{"compound": "WMoN", "space_group": "R3m", "system": "at the lattice parameters of TaMoN", "method": "r2SCAN meta-GGA", "(ρλ)_ab [10⁻¹⁶ Ω m²]": 10.51, "out-of-plane (c-axis) ρλ product [10⁻¹⁶ Ω m²]": 15.28}
{"compound": "AlBAs₂", "space_group": "P-4m2", "system": "(001) plane strained biaxially by +1%", "method": "WC", "hole effective mass mh* harmonically averaged over directions [m₀]": 0.215}
{"compound": "δ-HAlO₂", "space_group": "Pmn2₁", "system": "(001) plane strained biaxially by +3%", "method": "GW (G0W0 from PBE)", "calculated E_gap [eV]": 8.1}
{"compound": "CaZn₂Sb₂", "space_group": "P-3m1", "method": "DFT-LDA", "volume per atom [A^3/atom]": 24, "experiment": "volume 25.50 Å³/atom (diffraction)"}